BaCdS2 (Pnma): calculated and measured properties

Volume: calculated: PBEsol 25.66 Å³/atom; PBE 27.76 Å³/atom; PET-OMat-S+D3(BJ) (machine-learned potential) 26.41 Å³/atom; HSE06+D3 25.38 Å³/atom; r2SCAN 27.31 Å³/atom; LDA 25.08 Å³/atom; r2SCANh 27.29 Å³/atom; HSEsol 26.26 Å³/atom; r2SCAN+rVV10 26.31 Å³/atom | experiment: 26.38 Å³/atom (diffraction)